First-principles data

We ran r2SCAN meta-GGA on VMo3Ga2C2 (space group P3m1, #156) and found that its phonon-limited resistivity at 300 K is 39.9 μΩ cm.

When Ca2AgIn (space group Fm-3m, #225) is calculated with r2SCAN meta-GGA, the phonon-limited resistivity at 300 K is 19.8 μΩ cm.

We ran DFT (PBEsol) on Sr4As (space group Pm-3m) (remark: doubtful) and found that its phonon-limited resistivity at 300 K is 97.2 μΩ cm.

We ran DFT (PBEsol) on Al2Ru (space group Pmmm, #47) and found that its phonon-limited resistivity at 300 K is 8.8 μΩ cm.

We ran r2SCAN meta-GGA on fcc Pt (+3% [111] uniaxial strain, lateral dimensions fixed) and found that its phonon-limited resistivity at 300 K is 13.0 μΩ cm. When unstrained Pt (Fm-3m) is measured, the resistivity is 10.5 μΩ cm (polycrystal, 293 K, handbook value).

When TiAuZn4 (space group P6/mmm, #191) is calculated with r2SCAN meta-GGA, the phonon-limited resistivity at 300 K is 23.1 μΩ cm.

When HfNbC2 (space group P-6m2, #187) is calculated with r2SCAN meta-GGA, the phonon-limited resistivity at 300 K is 19.1 μΩ cm.

When MgNbCu4 (space group F-43m, #216) (same cell size and shape as MgZrCu4) is calculated with r2SCAN meta-GGA, the phonon-limited resistivity at 300 K is 56.4 μΩ cm.